Formula  Space group  System  observed  Theory  Mean atomic volume [Å³ per atom]
Cd2Zn3Se2Te3  R3m  -  -  PBEsol  28.6
TiSn3O8  Immm  -  -  rigid-ion Morse (force field)  11.6
Hf4NbN5  R-3m  -  -  r2SCAN  11.3
Ga2TeSe  P63mc  -  -  LDA  26.2
Mo6InS8  R-3  -0.75% biaxial strain in the (0001) plane  -  PBEsol  17.8
AgInAsI  R3m  -3% biaxial strain in the (11-20) plane  -  SevenNet-l3i5 (machine-learned potential)  31.7
PbHfO3  I4/m  -  PbHfO3 (Pbam): volume = 13.97 Å³/atom (diffraction)  PBE  17.6
BaZnAsF  P4/nmm  -  -  SevenNet-0 (machine-learned potential)  22.1
K2WCl6  Fm-3m  -  -  MACE-MPA-0 (machine-learned potential)  28.8
LiBeSb  P63mc  -  volume = 16.78 Å³/atom (diffraction)  PBEsol  16.6
YIn2AlO6  R3  -  -  SCAN  12.0
Cd3Zn2O5  I4/mmm  -  -  MACE-MPA-0 (machine-learned potential)  12.4
Pt5SSe6Te3  P3m1  -0.5% biaxial strain in the (0001) plane  -  r2SCAN+D3(BJ)  21.9
Ga2NP  P-3m1  at 3 GPa  -  rVV10  17.0
Hf2ZrTi2N5  Imm2  -  -  PBE  11.0
NaLaHf2Se6  Amm2  -  -  MACE-MPA-0 (machine-learned potential)  28.3
Ge3C  P3m1  -  -  PBE  17.8
AlGaO3  R3c  -  -  SevenNet-0 (machine-learned potential)  9.4
Au3Ag2In2Sn3  Pm  at 1.5 GPa  -  r2SCAN  22.2
baddeleyite-type TiO2  -  at 7.5 GPa  TiO2 (P21/c) at ambient pressure: volume = 8.68 Å³/atom (diffraction)  CHGNet 0.3.0 (machine-learned potential)  9.6
TaCuAl  Cmmm  -  -  PBEsol  14.6
TiWRu3Ni3  Pmm2  +4.5% biaxial strain in the (100) plane  -  PBEsol  13.1
TiSnS4  P-3m1  -1.6% biaxial strain in the (0001) plane  -  LDA  19.2
Ge  -  -  volume = 22.63 Å³/atom (298 K, diffraction)  LDA  22.2
Mg2Zn3O5  Imm2  -0.75% biaxial strain in the (001) plane  -  PBEsol  11.8
InGa3O6  Cm  -  -  GFN1-xTB (tight binding)  12.5
rutile-type SiO2  -  at 6 GPa  SiO2 (P42/mnm) at ambient pressure: volume = 7.75 Å³/atom (diffraction)  PBEsol  7.8
TaCdSe2  P-6m2  -  -  PW91  23.9
InAl3N3As  P3m1  +1% biaxial strain in the (0001) plane  -  PET-MAD-S 1.6 (machine-learned potential)  14.3
BaPbCuO3  Imm2  at 2.5 GPa  -  PBEsol  15.6
hcp Tc  P63/mmc  -  volume = 14.30 Å³/atom (diffraction)  SevenNet-l3i5 (machine-learned potential)  14.6
forsterite (Mg2SiO4)  Pnma  at 2.5 GPa  Mg2SiO4 (Pnma) at ambient pressure: volume = 10.37 Å³/atom (295 K, diffraction)  PET-OMat-S+D3(BJ) (machine-learned potential)  10.2